DFT results

| formula | symmetry | case | observed | theory | remark | result |
|---|---|---|---|---|---|---|
| NiRbPO₄ | Pna2₁ | - | - | PBE+U | - | largest local magnetic moment (spin contribution) 1.810 μ_B |
| Zr5Sn3Se | P63/mcm | +1.6% biaxial strain in the (0001) plane | - | PET-OMAD-S (machine-learned potential) | - | atomic volume 21.4 A^3/atom |
| Pd | I4/mmm | - | Pd (Fm-3m): volume 14.75 Å³/atom (diffraction) | vdW-DF2 | - | atomic volume 17.3 A^3/atom |
| La₂NP | R3̄m | - | - | PET-OMAD-S (machine-learned potential) | without LO-TO splitting | highest-frequency Γ mode without LO–TO splitting 399 cm⁻¹ |